Simulation summary

DFT-HSE06 run on RbZn₄AsP₂ (space group P4/mmm) finished: volume = 22 Å³/atom
DFT-HSE06 run on KBO₂ (space group R3̄m) finished: volume = 20 Å³/atom; vs lab value: KBO2 (R-3c): volume 14.37 Å³/atom (diffraction)